Calculated properties

[HSEsol] NbGa3 (I4/mmm), +1.6% uniaxial strain along [001]: volume = 15.5 Å³/atom [measured: unstrained NbGa3 (I4/mmm): volume 15.65 Å³/atom (293 K, diffraction)]
[PET-OMAD-S (machine-learned potential)] In4PAs3 (Pm, monoclinic): shear modulus (Hill average) = 25.59 GPa, Young's modulus (Hill average) = 66.53 GPa, Poisson's ratio (Hill average) = 0.300, Vickers hardness (empirical estimate) = 3.863 GPa, longitudinal speed of sound in a polycrystal = 4.076 km/s, transverse speed of sound in a polycrystal = 2.178 km/s
[DFT (PBEsol)] MnSnNi10 (C2/m, monoclinic): formation energy = -0.07 eV/atom
[r2SCAN meta-GGA] yttrium orthoaluminate (Imma, orthorhombic), uniaxial strain ε = -2% along [100]: static dielectric constant = 19.5 [measured: unstrained YAlO3 (Pnma): static permittivity 15.7 (at 10 GHz)]
[r2SCAN meta-GGA] Ge2BiSbTe5 (Cm, monoclinic) (remark: without LO-TO splitting): highest zone-center phonon = 176 cm-1
[MACE-MPA-0 (machine-learned potential)] CsZn4P3 (P4/mmm, tetragonal), uniaxial strain ε = +2.4% along [001]: volume = 22.6 Å³/atom [measured: unstrained CsZn4P3 (P4/mmm): volume 21.56 Å³/atom (200 K, diffraction)]
[HSE06 hybrid DFT] Cd3Zn3SeTe5 (P3m1, trigonal), P = 0.5 GPa: volume = 30.8 Å³/atom
[HSE06 hybrid DFT] MoSi2-type Ti2Zn (I4/mmm, tetragonal): calculated band gap = 0.00 eV
[rev-vdW-DF2] Cs3TaO2S2 (Imm2, orthorhombic), using the Cs3VO2S2 cell parameters: calculated smallest direct gap = 2.961 eV
[r2SCAN meta-GGA] LiTiIrSn (F-43m, cubic), using the LiHfIrSn cell parameters: calculated band gap = 1.17 eV
[rVV10] CeNI (P4/nmm, tetragonal): lowest optical phonon at the zone centre (negative if imaginary) = 58.06 cm⁻¹
[r2SCAN meta-GGA] KTO (Pm-3m, cubic), uniaxial strain ε = +2% along [111]: lowest optical phonon at the zone centre (negative if imaginary) = -83.89 cm⁻¹
[HISS] MoCoAl2 (P4/mmm) (remark: not the ground state; doubtful): density of states within about 0.2 eV of the Fermi level = 0.506 states/eV per atom, mean Fermi velocity = 4.424 10⁵ m/s
[HSE06 hybrid DFT] NaLaHgBr6 (P312, trigonal), P = 1 GPa: volume = 32.7 Å³/atom
[MACE-MPA-0 (machine-learned potential)] Sr2Zr3O8 (C2/m, monoclinic): elastic Debye temperature = 375.3 K
[r2SCAN meta-GGA] pyrochlore Lu2Zr2O7: formation energy = -3.71 eV/atom
[PET-MAD-S 1.6 (machine-learned potential)] GaAl3As2Sb2 (P-4m2): elastic constant C44 = 45.20 GPa, Poisson's ratio (Hill average) = 0.256, Vickers hardness (empirical estimate) = 5.164 GPa, longitudinal speed of sound in a polycrystal = 4.894 km/s, transverse speed of sound in a polycrystal = 2.802 km/s, elastic Debye temperature = 313.2 K
[DFT (PBEsol)] CrB-type yttrium monosilicide (remark: without LO-TO splitting): highest zone-center phonon = 348 cm-1
[RPA@r2SCAN] YNaO2 (C2/m, monoclinic): formation energy = -3.10 eV/atom
[HSE06 hybrid DFT] B4N3P (Pm, monoclinic): electron effective mass = 0.41 m_e
[r2SCAN meta-GGA] Mg2YPd2 (I4/mmm, tetragonal), using the Mg2YNi2 cell parameters: density of states within about 0.2 eV of the Fermi level = 0.455 states/eV per atom
[HSE06 hybrid DFT] AuAl (Pm-3m, cubic): calculated band gap = 0.00 eV [measured: AuAl (monoclinic B31, P21/m): band gap 0 eV (metallic, no gap)]
[PBEsol+SOC] Zr2MoPt (Fm-3m, cubic): density of states within about 0.2 eV of the Fermi level = 0.435 states/eV per atom, mean Fermi velocity = 4.047 10⁵ m/s
[PET-OMat-S (machine-learned potential)] B19 TiAu, -2% biaxial strain parallel to (100) (remark: without LO-TO splitting): highest zone-center phonon = 215 cm-1